DFT results

mBEEF predicts that ordered Hg0.5Zn0.5S0.75Te0.25 (P3m1) has a calculated band gap of 0.00 eV.
HSE gives AgHfZn2 (F-43m) a calculated band gap of 0.00 eV.
vdW-DF2 predicts that PbV2O6 (C2/m) has a calculated band gap of 1.86 eV. As measured, PbV2O6 (Pnma) has a band gap of 2.6 eV.
PBE0 predicts that In4Ga3P3As4 (R3m) has a calculated band gap of 1.30 eV.
HSE gives Ba3In4O9 (R-3) a calculated band gap of 3.08 eV.
HSE gives CuRh4 (I4/m) a calculated band gap of 0.00 eV.
HSE gives scheelite scandium orthovanadate (biaxial ε∥ = +1.5%, (001) plane) a calculated band gap of 3.94 eV. In experiments on unstrained ScVO4 (I41/amd), the optical gap is 3.49 eV (77 K, lowest band of the luminescence excitation spectrum).
r2SCAN+rVV10 predicts that Ca2O3Zn (Immm) has a calculated band gap of 1.56 eV.
WC gives BeCd3STe3 (Cm) a calculated band gap of 1.00 eV.
HSE gives rhombohedral barium metatitanate (+0.5% [11-20] uniaxial strain) a calculated band gap of 3.74 eV. When BaTiO3 (P4mm) is measured, the band gap is 3.3 eV (n-type).
GW (G₀W₀@HSE06) gives CaClI (C2/m) (+1.5% [001] uniaxial strain) (remark: doubtful: the step to a band edge, which was taken from another method's bands, may not hold here) a calculated band gap of 6.54 eV.
HSE gives chalcopyrite zinc germanium diarsenide (I-42d) a calculated band gap of 0.97 eV. Experiment gives it a band gap of 1.16 eV (chalcopyrite).
rVV10 gives Zr2SnS2Se4 (P3m1) (-1.2% uniaxial strain along [11-20]) (remark: doubtful: the gap is so narrow that the bands may be crossed or inverted) a calculated band gap of 0.12 eV.
r2SCAN+SOC gives wolframite-type indium orthotantalate (+1% [010] uniaxial strain) a calculated band gap of 4.25 eV.
r2SCAN50 predicts that AgGaO8Te2 (C2/m) (same cell size and shape as AgInTe2O8) has a calculated band gap of 5.60 eV.
r²SCAN predicts that LaNO2Y2 (P-3m1) has a calculated band gap of 0.00 eV.
HSE predicts that Ba2LaNbO6 (I4/m) (+1.6% uniaxial strain along [100], other dimensions held) has a calculated band gap of 4.57 eV.
HSE12s gives CuPbSeTe (Pmn21) a calculated band gap of 0.00 eV.
HSE06@PBE predicts that ordered In0.5Ga0.5P (P3m1) has a calculated band gap of 1.40 eV. In the lab, In0.5Ga0.5P (phase not stated) shows a band gap of 1.86 eV (lattice-matched to GaAs; varies with ordering).
evGW@r2SCAN gives Cu2MgSe2SiTe2 (Fmm2) a calculated band gap of 1.38 eV.
HSE gives tetragonal plumbous oxide (-1.5% [001] uniaxial strain) a calculated band gap of 1.87 eV. Measurements on unstrained PbO (litharge (α, tetragonal), P4/nmm) find a band gap of 1.9 eV.
PBEsol+DMFT gives ZrMoSe3Te (P3m1) a calculated band gap of 0.00 eV.
DFT-LDA gives Cu2Sb2Th (P-3m1) a calculated band gap of 0.00 eV.
r2SCAN+D4 predicts that ordered CuAlSe0.5S1.5 (C2) has a calculated band gap of 2.01 eV.